DFT results

## monoclinic Ba2LuWO6 (space group C2/m)
AM05 results
volume: 14.3 Å³ per atom

## tetragonal Zr3Sc3Ru2Pd4 (space group I4/mmm)
HSE06 hybrid DFT results
volume: 17.8 Å³ per atom

## NiPt2Pd (space group P4/mmm)
EAM (force field) results
volume: 13.7 Å³ per atom

## Ba2SeH2 (space group P-3m1), at 4 GPa
HSE06 hybrid DFT results
volume: 24.7 Å³ per atom

## monoclinic K3NaN4Cl2 (space group Cm)
DFT (PBEsol) results
volume: 21.4 Å³ per atom

## rhombohedral Au6TeSe6 (space group R-3m)
DFT (PBEsol) results
volume: 22.9 Å³ per atom

## tetragonal Sr2Ir2AlSi (space group P4mm), -4.5% biaxial strain in the (001) plane
DFT-LDA results
volume: 21.8 Å³ per atom

## Mg2TiO4 (space group C2/m)
PET-OMAD-S (machine-learned potential) results
volume: 11.6 Å³ per atom

## orthorhombic SrO2 (space group Cmcm)
OFR2 results
volume: 17.1 Å³ per atom
expt.: SrO2 (I4/mmm): volume 13.76 Å³/atom (diffraction)

## orthorhombic GaAl3N3P (space group Amm2)
PET-OMat-S (machine-learned potential) results
volume: 13.0 Å³ per atom

## monoclinic HgNO2 (space group P2_1/c), at 3 GPa
r2SCAN+D4 results
volume: 14.0 Å³ per atom

## LuLaN2 (space group R-3m)
DFT (PBEsol) results
volume: 15.4 Å³ per atom

## rhombohedral In3AlP3Bi (space group R3m)
DFT-LDA results
volume: 26.2 Å³ per atom

## L10 MnAl, -1% uniaxial strain along [100]
BEEF-vdW results
volume: 13.2 Å³ per atom

## tetragonal NaBaAgGeSe4 (space group I-4)
SevenNet-0 (machine-learned potential) results
volume: 28.6 Å³ per atom

## L10 AuCu
N12 results
volume: 14.5 Å³ per atom
expt.: volume 14.39 Å³/atom (diffraction)

## monoclinic LaHgHfBi3 (space group P2_1/m)
MACE-MPA-0 (machine-learned potential) results
volume: 29.7 Å³ per atom

## tetragonal Pd2AuIn (space group P4/mmm)
LAK results
volume: 18.0 Å³ per atom

## hexagonal V3N (space group P6_322)
DFT (PBEsol) results
volume: 11.2 Å³ per atom

## NaFePb2O6 (space group R3)
HSE06 hybrid DFT results
volume: 13.3 Å³ per atom

## tetragonal Rb2CaCl2I2 (space group I4/mmm)
r2SCAN meta-GGA results
volume: 38.4 Å³ per atom

## 3R-WS2 (space group R3m), +1.2% uniaxial strain along [11-20]
rev-vdW-DF2 results
volume: 18.1 Å³ per atom
expt.: unstrained WS2 (R3m): volume 17.74 Å³/atom (diffraction)

## BaMg2P2O8 (space group P-3)
PET-MAD-S 1.6 (machine-learned potential) results
volume: 15.3 Å³ per atom

## triclinic Ba2B2S5 (space group P1)
r2SCAN meta-GGA results
volume: 28.6 Å³ per atom

## tetragonal Na2InGaSe4 (space group I-42m)
HSE06 hybrid DFT results
volume: 28.8 Å³ per atom

## Ag2CuPSe4 (space group I-4)
HSE06 hybrid DFT results
volume: 23.6 Å³ per atom

## trigonal TiZnB (space group P-3m1)
DFT (PBEsol) results
volume: 12.2 Å³ per atom

## trigonal KPbIrH6 (space group P3m1)
r2SCAN meta-GGA results
volume: 13.2 Å³ per atom

## hexagonal HfTi2 (space group P6/mmm)
r2SCAN meta-GGA results
volume: 18.9 Å³ per atom

## trigonal Ge2Bi2O5 (space group P-3m1)
r2SCAN+rVV10 results
volume: 15.1 Å³ per atom

## rhombohedral Pb2CdSnSe4 (space group R3m), -1.6% uniaxial strain along [0001]
DFT (PBEsol) results
volume: 26.2 Å³ per atom

## orthorhombic LiCuZn2 (space group Immm)
HSE06 hybrid DFT results
volume: 13.3 Å³ per atom